1. CuSn2As3 (Cc): PBEsol (remark: without LO-TO splitting) highest Γ-point phonon frequency 245 cm-1
2. half-Heusler ScAuSn (F-43m), at 3 GPa: PBEsol calculated minimum direct band gap 1.450 eV
3. Cd2Hg3S3Se2 (Imm2), -2.4% biaxial strain in the (001) plane: HSE12s calculated minimum direct band gap 0.777 eV, elastic strain energy 4.989 meV atom⁻¹, mean biaxial stress (tension positive) -1.246 GPa
4. LaPdIn2 (Cmcm): HSE06 cell volume per atom 24 Å³ per atom [measured: volume 23.24 Å³/atom (diffraction)]
5. Sc2In3Ga3N8 (P3m1): PBEsol cell volume per atom 14 Å³ per atom
6. SnHfS4 (R3m): rVV10 hole conductivity effective mass (directional harmonic mean) 0.524 m₀
7. ordered CaSe0.8Te0.2 (I4/m): r2SCAN0 calculated electronic band gap 3.8 eV
8. CdZn3TeSe3 (Pm): BEEF-vdW calculated electronic band gap 0.7 eV
9. NiPt (P4/mmm), on the lattice of RuPt: AM05 lowest q = 0 optical phonon frequency ν_opt (minus sign if imaginary) 118.8 cm-1
10. Cs2NaRhI4Br2 (C2/m), on the lattice of Rb2NaRhI4Br2: r2SCAN+D3(BJ) calculated electronic band gap 1.5 eV
11. ZrSn2S4Se2 (Cm): r2SCAN+rVV10 mean interatomic distance between tin and its 6 nearest neighbouring atoms 2.631 Å
12. Ga2AlP2As (Cm), -0.8% uniaxial strain along [100]: DD-PBE0 calculated minimum direct band gap 2.099 eV
13. LaRhAsO (P4/nmm): MACE-MPA-0 (machine-learned potential) bulk modulus 97 GPa
14. KZn2AlO4 (I-42m): LC-ωPBE cell volume per atom 12 Å³ per atom
15. In3C2 (R-3m): PBEsol (remark: without LO-TO splitting) highest Γ-point phonon frequency 416 cm-1
16. ScZnCoGa (F-43m): SevenNet-0 (machine-learned potential) lowest q = 0 optical phonon frequency ν_opt (minus sign if imaginary) 70.81 cm-1